r²SCAN predicts that Hf9N8Te8 in Pmm2 has a formation energy of -1.37 eV/atom.
HSE06 gives InAl4N5 in Cmc21 a formation energy of -1.17 eV/atom.
r²SCAN gives Ni4Zn2AlGe in I4/mmm a formation energy of -0.33 eV/atom.
r2SCAN+rVV10 gives BaSr3Ti4O12 in Im-3m a formation energy of -3.51 eV/atom.
r2SCAN+rVV10 predicts that Rb7SrCe3GdS12 in P2 has a formation energy of -1.92 eV/atom.
vdW-DF3-opt2 predicts that KSr(NH)(NH2) in P21/m has a formation energy of -0.53 eV/atom.
r²SCAN predicts that PdPtHgPb in Cmcm has a formation energy of -0.20 eV/atom.
r²SCAN gives NiAlSi in P3m1 a formation energy of -0.50 eV/atom.
r2SCAN+U gives Cr3Sb5O16 in C2/c a formation energy of -1.89 eV/atom.
r²SCAN gives Lu2WO6 in P42/mnm a formation energy of -3.21 eV/atom.
HSE06 predicts that La4Mg3W3O18 in C2/m has a formation energy of -2.91 eV/atom.
In the lab, BeB2 (phase not stated) shows a formation enthalpy of -15.5 kcal/mol (298 K). r²SCAN gives BeB2 in Cmcm a formation energy of -0.11 eV/atom.
r²SCAN predicts that Au3Ti6N4 in P-31m has a formation energy of -1.36 eV/atom.
r2SCAN+U predicts that Lu2Ni2O7 in Imma has a formation energy of -2.16 eV/atom.
r²SCAN predicts that NaBaV3O9 in P-6c2 has a formation energy of -2.68 eV/atom.
r2SCAN+D4 predicts that Bi4Sb2Te3 in P-3m1 has a formation energy of -0.15 eV/atom.
r²SCAN predicts that Mn5RhIr4Pd in P4/mmm has a formation energy of -0.43 eV/atom.
In experiments on ZrTe2 (P-3m1), the formation enthalpy is -1.016 eV/atom (powder, 298.15 K, fluorine combustion calorimetry). vdW-DF-cx gives ZrTe2 in P-3m1 a formation energy of -0.89 eV/atom.
r2SCAN+rVV10 predicts that BiMnO5 in C2/c has a formation energy of -1.26 eV/atom.
r2SCAN+rVV10 predicts that Ag3NbTe4 in P-43m has a formation energy of -0.25 eV/atom.
r²SCAN predicts that Ti12Co14Al33 in R-3m has a formation energy of -0.51 eV/atom.
Experimentally, GeSe (Pnma) has a formation enthalpy of -50.3 kJ/mol (298.15 K, fluorine combustion calorimetry). r2SCAN+D4 gives GeSe in R-3m a formation energy of -0.17 eV/atom.
HSE06 gives CuGaW2O8 in C2/c a formation energy of -1.84 eV/atom.
r²SCAN gives Mg4Ti15ReN20 in P2/m a formation energy of -1.68 eV/atom.